Simulation summary

Compound, Space group, Case, Theory, Remark, Result, experiment
SSeTe2Zr2, "P3m1, no. 156", "uniaxially strained by +1.6% along [11-20], zero transverse strain", rVV10, without LO-TO splitting, highest phonon wavenumber at q = 0 (without LO–TO splitting) 287 cm^-1, -
t-lanthanum orthoniobate, -, (001) in-plane biaxial strain of +0.8%, r2SCAN+SOC, -, average volume per atom 14.3 Å^3/atom, unstrained LaNbO4 (C2/c): volume 13.85 Å³/atom (diffraction)
Ti4IrAg, P4/mmm, -, HSE06, -, average DOS within approximately ±0.2 eV of the Fermi level 0.341 states/eV per atom; arithmetic mean of the Voigt and Reuss shear moduli 84.02 GPa; E_Hill 212.3 GPa; elastic tensor component C11 304.1 GPa; elastic tensor component C12 69.90 GPa; elastic tensor component C13 111.1 GPa, -
AuSbSr, "F-43m, no. 216", -, r2SCAN, -, lattice parameter a 7.014 Å; crystal density 7.821 g/cm^3; avg. NN distance rNN 3.037 Å; mean Sb–neighbor distance (4 nearest neighbors) 3.037 Å, -